In experiments on MoO3 (orthorhombic alpha-MoO3, Pnma), the smallest direct gap is 3.2 eV (nanostructure, diffuse reflectance spectroscopy). vdW-DF-cx gives MoO3-II (P21/m) a theoretical least direct gap of 2.67 eV.

r2SCAN predicts that VH₂BO₅ (P1) has a density of 2.55 g/cm³ and a cohesive energy of 5.29 eV/atom.

PBE gives MgRh₂Si₂ (I4/mmm) a theoretical band gap of 0.0 eV.

PBEsol gives RbNaTa2O6 (Pmm2) a volume of 13 Å³/atom.

r2SCAN gives ThCoAl (P-62m) a theoretical band gap of 0.0 eV.

PBEsol gives CaNiZnSi₂ (I-4m2) a phonon-limited resistivity at 300 K of 11 μΩ cm.

r2SCAN predicts that GeTaS₂ (P6₃/mmc) (wavelength: 633, thickness: 10) has a chroma C* of 10, a share of sunlight that a flat surface absorbs of 52 %, a share of daylight that a film 10 nm thick passes of 35 % and a width of the hyperbolic range of photon energy of 0.19 eV.

r2SCAN predicts that BaAuTlPb₂ (I4mm) has a highest vibration at Γ, without the longitudinal shift of 120 cm⁻¹, a lowest optical vibration of 21 cm⁻¹ and a frequency of Ba in step with its own copies of 55 cm⁻¹.